| crystal | symmetry | case | lab value | theory | remark | result |
|---|---|---|---|---|---|---|
| ordered W0.5Mo0.5Te2 | Pmma, no. 51 | - | - | rVV10 | - | theoretical direct band gap 0.837 eV |
| HfVN2 | P4/mmm, no. 123 | ferromagnetic (110) sheets with alternating magnetization | - | DFT (PBEsol) | - | DOS within ~0.4 eV of EF 0.650 states/eV per atom; maximum site-projected spin moment 1.109 μB; energy relative to the solution obtained from ferromagnetic initial spins -11.92 meV per V atom |
| R8 Si | R-3 | - | Si (Fd-3m): shear modulus = 63.7 GPa (300 K, sqrt(C44(C11-C12)/2) from single-crystal constants), Young's modulus = 169 GPa (along cantilever length), longitudinal speed of sound = 9.04 km/s; Si (diamond, Fd-3m): Poisson's ratio = 0.22 (single crystal), Knoop hardness = 1150 kgf/mm² (300 K) | MACE-MPA-0 (machine-learned potential) | doubtful: this method may have relaxed the cell to another structure than the given one | VRH shear modulus G 49.96 GPa; VRH-averaged elastic modulus E 120.0 GPa; energy with respect to the hexagonal diamond structure 142.5 meV/atom; Poisson's ratio (Voigt–Reuss–Hill average) 0.201; empirically predicted hardness HV 7.544 GPa; longitudinal acoustic velocity (polycrystalline average) 7.257 km s⁻¹ |
| hexagonal close-packed tantalum | - | - | Ta (P-421m): volume = 18.44 Å³/atom (295 K, diffraction) | DFT (PBE) | - | cell volume per atom 18.7 Å3/atom |
| CdHg5Te6 | P31m, no. 157 | - | - | Stillinger-Weber (force field) | - | lowest zone-center optical phonon frequency (negative if imaginary) 39.84 cm^-1 |
| LiCu3Al4O8 | C2 | -1.5% biaxial strain in the (010) plane | - | DFT (PBEsol) | - | average electron effective mass 0.63 m0 |
| Li3Cl2F | I4/mmm, no. 139 | - | - | HSE06@PBE | - | theoretical electronic band gap 7.54 eV |
| beta-lithium nitride | - | +1.5% isotropic strain within the (10-10) plane | unstrained Li3N (P6/mmm): volume = 11.36 Å³/atom (diffraction) | MACE-MPA-0 (machine-learned potential) | - | cell volume per atom 8.8 Å3/atom |